DFT results

Cd$_{4}$CuO$_{5}$ in R3m, no. 160, under an applied pressure of 8 GPa | SOGGA | magnetic moment per atom 0.08 μB/atom
LaMnTiGe$_{2}$ in I$\bar{4}$m2, no. 119 | DFT-LDA | average DOS within approximately ±0.2 eV of the Fermi level 0.548 states/eV per atom | spin polarisation near the Fermi level -44.38 % | modulus of rigidity (Hill average) 50.32 GPa | Young's modulus (Voigt–Reuss–Hill average) 130.9 GPa | C$_{11}$ 142.2 GPa | C$_{12}$ 94.33 GPa
MgV5O12 in C2, -2% uniaxial strain along [100] | HSE06 hybrid DFT | computed band gap 1.19 eV
TaCo$_{3}$ in P6$_{3}$/mmc, no. 194 | SG4 | volume 11.6 Å3/atom [lab value: TaCo3 (Pm-3m): volume = 12.36 Å³/atom (diffraction)]
Mg$_{2}$LaZnP$_{3}$ in P6$_{3}$/mmc, no. 194 | PET-OMAD-S+D3(BJ) (machine-learned potential) | modulus of rigidity (Hill average) 30.71 GPa | Young's modulus (Voigt–Reuss–Hill average) 80.26 GPa | C$_{11}$ 117.3 GPa | C$_{12}$ 52.84 GPa | C$_{13}$ 40.99 GPa | C$_{33}$ 119.7 GPa
Ag$_{2}$CuAl$_{2}$ in I4/mmm, no. 139 | HSE06 hybrid DFT | min. optical phonon freq. at Γ (imag. as negative) 86.08 cm^-1
CaSn2Zn3O6 in P4mm | r²SCAN+D3(BJ) | formation enthalpy -1.57 eV/atom
Cd$_{5}$HgO$_{6}$ in C2/m, no. 12, +0.8% equibiaxial strain in (001) | r2SCAN meta-GGA | average DOS within approximately ±0.4 eV of the Fermi level 0.251 states/eV per atom | E(ε) − E(0) 1.002 meV atom⁻¹ | mean biaxial stress (tension positive) 1.549 GPa
Ba4AsTe2I in I4/mmm, on the lattice of Ba4SbTe2I | mBEEF | computed band gap 1.45 eV
Mn$_{6}$GaSn in P4/mmm, no. 123 | r2SCAN meta-GGA (remark: not the ground state) | average DOS within approximately ±0.2 eV of the Fermi level 1.049 states/eV per atom | spin polarisation near the Fermi level -56.30 % | largest atomic spin magnetic moment 3.708 Bohr magnetons
Y$_{3}$ScO$_{6}$ in R$\bar{3}$, no. 148 | DFT (PBEsol) | electron effective mass 0.55 m_0
RuCoNiSi$_{6}$ in Imm2, no. 44, under an applied pressure of 6 GPa | MACE-MPA-0 (machine-learned potential) | volume 13.4 Å3/atom